| crystal | symmetry | case | theory | remark | result | experiment |
|---|---|---|---|---|---|---|
| HfZr2WN4 | P2/m | - | PET-OMat-S (machine-learned potential) | without LO-TO splitting | top optical phonon 541 cm⁻¹ | - |
| WMgSe₄ | P2/c | - | PET-OMat-S (machine-learned potential) | without LO-TO splitting | top optical phonon 258 cm⁻¹ | - |
| Mo₃NbSe₂Te₆ | P3m1 | - | HSE06 | - | density of states within about 0.4 eV of the Fermi level 0.120 states/eV per atom; spin polarisation near the Fermi level -22.68 %; largest spin moment on one atom 0.594 μB | - |
| KBiTi2O6 | P4mm | - | r2SCAN | - | lowest optical phonon at the zone centre (negative if imaginary) 82.72 cm⁻¹; mean electronic relative permittivity 5.170; long-wavelength refractive index (mean over directions) 2.274 | - |
| Fe3Zn | P4/mmm | - | SCAN | - | calculated band gap 0.00 eV | - |
| SnAl₄SiTe₂ | I4̄ | - | LDA | - | elastic Debye temperature 301.6 K | - |
| RuSe₂ | P4₂/mnm | - | HSE12s | - | calculated band gap 0.00 eV | RuSe2 (Pa-3): optical gap 1.0 eV (298 K) |
| PtSrP₂ | P2/m | - | PET-OMAD-S (machine-learned potential) | - | bulk modulus 76 GPa | - |
| ramsdellite TiO2 | Pnma | at 20 GPa | HSE06 | - | calculated smallest direct gap 3.887 eV | TiO2 (anatase, I41/amd) at ambient pressure: smallest direct gap 3.98 eV (experiment quoted from earlier work) |
| Zn₂MoTa₃C₂ | P3m1 | - | PBEsol | - | resistivity at 300 K 39.2 μΩ cm | - |
| C49 HfSi₂ | - | - | vdW-DF3-opt1 | - | volume 16.1 Å³ per atom | volume 16.23 Å³/atom (diffraction) |
| Mg2ZrAu4Ge | P4/mmm | - | PBEsol | without LO-TO splitting | top optical phonon 269 cm⁻¹ | - |
| Nb₂CrCN₂ | Immm | (010)-plane biaxial strain: -1.5% | r2SCAN | - | net moment 0.00 μB per atom | - |
| TlSbF₆ | R3̄ | - | HSE06 | - | calculated band gap 6.23 eV | - |
| LuBiO3 | R-3 | - | PBEsol | - | calculated smallest direct gap 2.382 eV | - |
| RuCrZrTa | P4mm | - | WC | - | volume 15.8 Å³ per atom | - |
| CuCl3 | C2/m | -3.6% uniaxial strain along [001], other dimensions held | r²SCAN+D4 | - | largest spin moment on one atom 0.779 μB; energy relative to the unstrained cell 2.574 meV/atom; uniaxial stress, positive in tension -1.158 GPa | - |
| BeHg₄Se₂Te₃ | Imm2 | - | HSE06 | - | calculated band gap 0.19 eV | - |
| HfZn₃Mg₃O₈ | C2/m | - | r2SCAN | without LO-TO splitting | top optical phonon 676 cm⁻¹ | - |
| Hg₄PbSe₅ | Imm2 | - | r²SCAN+rVV10 | - | hole mass (harmonic mean over directions) 1.634 m_e | - |
| Te₂O₃F₂ | P1̄ | (001)-plane biaxial strain: +1% | r²SCAN+D3(BJ) | - | lowest optical phonon at the zone centre (negative if imaginary) 76.17 cm⁻¹ | - |
| Cu₄SnMg | F4̄3m | - | LDA | - | volume 13.6 Å³ per atom | - |
| Ga₂AgCuSe₂Te₂ | P1 | - | r2SCAN | - | energy of formation -0.43 eV per atom | - |
| ScSnSbTe4 | R3m | +2% uniaxial strain along [0001], other dimensions held | rVV10 | - | energy relative to the unstrained cell 2.168 meV/atom; uniaxial stress, positive in tension 1.006 GPa | - |